Simulation summary

According to DFT-r2SCAN, SnCsAsF6 (space group R3m) has a formation energy from the elements of -2.48 eV atom⁻¹. At the r²SCAN+rVV10 level, CdPbCl4 (space group I41/a) shows a formation energy from the elements of -1.41 eV atom⁻¹. According to DFT-r2SCAN, Ir3Rh2Sr2B4 (space group Fmmm) has an atomic volume of 14.3 A^3/atom. At the DFT-r2SCAN level, UTl6O12 (space group R-3) (temperature: 300) shows a κL along the highest-κ direction at 300 K (r2SCAN, BTE) of 2.81 W/(m·K), an isotopically pure average lattice thermal conductivity at 300 K (r2SCAN, BTE) of 2.42 W/(m·K), a mean relative phonon linewidth at 300 K (r2SCAN) of 5.3 %, a relative coherence contribution to the lattice thermal conductivity at 300 K (r2SCAN) of 28 %, a four-phonon scattering rate of heat-carrying phonons normalized to their total rate at 300 K (Boltzmann equation, r2SCAN functional) of 10 % and a Λ50 at 300 K (phonon BTE, r2SCAN) of 24.3 nm. At the G0W0 with spin-orbit coupling level, Na3LuSb2F12 (space group P3) shows a computed VBM–CBM gap of 7.57 eV. Experiment gives AlF3 (R-3c) a density of 3.197 g/cm³ (293 K) and a cohesive energy of 5.35 eV per atom (heats of formation). At the r²SCAN+rVV10 level, aluminum trifluoride (AlF3) (space group P6/mmm) shows a ρ_calc of 2.79 g cm⁻³, an energy relative to the most stable decomposition products of 22 meV atom⁻¹ and a cohesive energy of 5.49 eV atom⁻¹. According to r²SCAN, from the Fermi surface, PdZrAs (space group Pnma) has an average Drude plasma frequency of 2.45 eV. According to r²SCAN+rVV10, Rb2Cd3SnBi4 (space group P-4m2) has a solar absorptance of a flat surface of 57 %, a −ε1/ε2 at 633 nm of 0.00, a R(633 nm) of 40 %, a luminous transmittance in daylight (10 nm film) of 23 %, a ΔR between polarizations at 633 nm of 5 points and an ωp,mid/ωp,max (principal values) of 0.93. According to derived from HSE06 and from r²SCAN's bands with HSE06's correction to the gap (with spin-orbit coupling), MgBeGeSe4 (space group I-4) (temperature: 300, carriers: holes, doping: 19) has a computed band-gap energy (incl. SOC) of 2.48 eV. At the DFT-r2SCAN level, Pb2B2O5 (space group P-1) (remark: without LO-TO splitting) shows a highest optical phonon frequency at Γ of 1382 cm⁻¹. According to PBEsol with the coupling to phonons, ZrBH (space group R-3m) has a γ of 0.96 mJ/(mol K²). According to DFT-r2SCAN, AgNa2SbS3 (space group Cm) has an atomic volume of 24.0 A^3/atom. According to DFT-r2SCAN, cubic lanthanum oxide fluoride (space group F-43m) has a computed smallest valence-to-conduction band separation at the same k-point of 5.37 eV. At the DFT-r2SCAN level, Hf3SiN (space group Cmcm) shows a formation energy from the elements of -1.25 eV atom⁻¹. At the DFT-HSE06 level, Mg2BaF6 (space group Fm-3m) shows a computed VBM–CBM gap of 9.59 eV. At the r²SCAN+D4 level, YbPt2 (space group Fd-3m) shows a ρ_calc of 17.08 g cm⁻³, an energy relative to the most stable decomposition products of -141 meV atom⁻¹ and a N(EF) of 1.16 per eV per atom. According to DFT-r2SCAN, LiCa2Ta3O10 (space group I-4m2) has a magnetic moment per atom of 0.00 μ_B/atom. According to a calculation of effective masses (r²SCAN on HSE06's structure, without spin-orbit coupling), indium digermanate (In2Ge2O7) (space group Fd-3m) has a depth of the highest opposite-spin valence state below the valence band maximum of 0.00 eV. At the DFT-r2SCAN level, Y3Ca2Ge3 (space group P63/mcm) shows a largest local moment of 0.08 μ_B, a saturation magnetization of 0.05 T, a Fermi-level spin polarization magnitude of 38 % and an energetic preference for ferromagnetism over the lowest-lying alternative ordering of 34 meV per magnetic atom. Measurements on SiP2O7 (P63) find a volume of 11.48 Å³/atom (diffraction). At the DFT-r2SCAN level, silicon diphosphate (SiP2O7) (space group P21/c) shows an atomic volume of 9.4 A^3/atom. According to DFT-HSE06, Hg2SbF7 (space group C2/m) has a computed VBM–CBM gap of 2.73 eV. According to linear response in PBEsol, Rh2RbSb2 (space group I4/mmm) has an electron-phonon coupling parameter λel-ph of 0.29. At the DFT-r2SCAN level, Tl4Nb2O7 (space group P-3m1) shows a formation energy from the elements of -1.92 eV atom⁻¹. At the DFT-r2SCAN level, PbCu2Sn3S8 (space group R-3m) shows an atomic volume of 24.6 A^3/atom.